Simulation summary

ordered WSe$_{1.5}$S$_{0.5}$ (Cm, #8), +0.8% biaxial strain parallel to (001)
functional: r2SCAN+D3(BJ)
lattice constant a: 11.41 Å
lattice constant b: 6.585 Å
lattice constant c: 7.480 Å
density: 8.710 g/cm³
mean distance to the nearest neighbour: 2.471 Å
shortest distance from W to its first shell of neighbours: 2.408 Å

ordered CdS$_{0.5}$Se$_{0.5}$ (R$\bar{3}$m, #166)
functional: PBEsol
volume: 21.0 Å³/atom

Ni$_{2}$PdIn$_{3}$ (Cmmm, #65)
functional: LDA
density of states within about 0.2 eV of the Fermi level: 0.504 states/eV per atom

ordered WS$_{0.75}$Se$_{1.25}$ (P3m1, #156)
functional: LDA
calculated band gap: 0.65 eV

ScIn$_{2}$AlN$_{4}$ (C2/m, #12)
functional: r2SCAN
hole mass (harmonic mean over directions): 0.488 m_e

Ru$_{7}$Co (Amm2, #38), -0.5% [001] uniaxial strain
functional: PBEsol
volume: 12.9 Å³/atom

CuAg$_{3}$O$_{2}$ (R$\bar{3}$m, #166)
functional: PBE
lowest optical phonon at the zone centre (negative if imaginary): 49.78 cm⁻¹

Zn4SSe2Te (P3m1)
functional: PET-OMAD-S (machine-learned potential)
volume: 22.9 Å³/atom

ZnSiN$_{2}$ (P2$_{1}$/c, #14), -1.5% biaxial strain parallel to (001)
functional: HSE06
calculated band gap: 4.54 eV

Y2Hf2O7 (C2/m)
functional: PBEsol
mean distance from the Hf site to its 4 nearest neighbours: 1.973 Å

Mg$_{2}$ZrTiO$_{6}$ (I4/m, #87)
functional: PBEsol
remark: doubtful
hole mass (harmonic mean over directions): 0.728 m_e

NbSi2C3 (P3m1), -2.4% biaxial strain in the (11-20) plane
functional: r2SCAN
density of states within about 0.4 eV of the Fermi level: 0.265 states/eV per atom
energy relative to the unstrained cell: 19.85 meV/atom
mean in-plane stress, positive in tension: -11.50 GPa

ordered Zr$_{0.5}$Hf$_{0.5}$S$_{2}$ (P4/mmm, #123)
functional: SevenNet-0 (machine-learned potential)
formation energy: -1.38 eV/atom

CoPt$_{2}$Si$_{6}$ (Immm, #71)
functional: PBE
density of states within about 0.2 eV of the Fermi level: 0.180 states/eV per atom

Zr$_{3}$S$_{5}$Se (P3m1, #156)
functional: PBE+D3(BJ)
density: 4.259 g/cm³
mean distance to the nearest neighbour: 2.571 Å
lattice constant a: 3.652 Å
mean distance from the Zr site to its 6 nearest neighbours: 2.578 Å

ordered Si$_{0.5}$Ge$_{0.5}$ (P6$_{3}$/mmc, #194)
functional: PBEsol
density of states within about 0.2 eV of the Fermi level: 0.345 states/eV per atom
mean Fermi velocity: 11.72 10⁵ m/s
energy relative to the wurtzite structure: 245.7 meV/atom

PbGa$_{2}$O$_{4}$ (Cc, #9), -0.75% biaxial strain parallel to (001)
functional: LDA
energy relative to the unstrained cell: 0.716 meV/atom
mean in-plane stress, positive in tension: -1.085 GPa

SnGeSi$_{2}$P$_{4}$ (I$\bar{4}$, #82)
functional: PET-OMat-S (machine-learned potential)
lowest optical phonon at the zone centre (negative if imaginary): 73.70 cm⁻¹

LaMnRuSi$_{2}$ (I$\bar{4}$m2, #119), +3% [100] uniaxial strain
functional: LDA
net magnetic moment: 0.45 μB/atom

Te-I, -0.5% [1$\bar{1}$00] uniaxial strain
functional: PBE+D3(BJ)
remark: doubtful
mean distance to the nearest neighbour: 2.915 Å
shortest distance from Te to its first shell of neighbours: 2.915 Å
longest distance from Te to its first shell of neighbours: 2.916 Å

Ti$_{6}$CN$_{5}$ (P$\bar{3}$m1, #164)
functional: PBEsol
remark: doubtful: it includes the strain energy of another functional's geometry
formation energy: -1.75 eV/atom

CdS (R3m, #160), starting from R3m structure 1
functional: PET-OMat-S (machine-learned potential)
volume: 26.2 Å³/atom
measured: CdS (F-43m): volume = 24.81 Å³/atom (diffraction)

BaCaF$_{2}$Cl$_{2}$ (R$\bar{3}$m, #166), 2 GPa
functional: PET-OMAD-S (machine-learned potential)
volume: 21.9 Å³/atom

ordered In$_{0.5}$Al$_{0.5}$Sb (Amm2, #38)
functional: r2SCAN
density of states within about 0.2 eV of the Fermi level: 0.419 states/eV per atom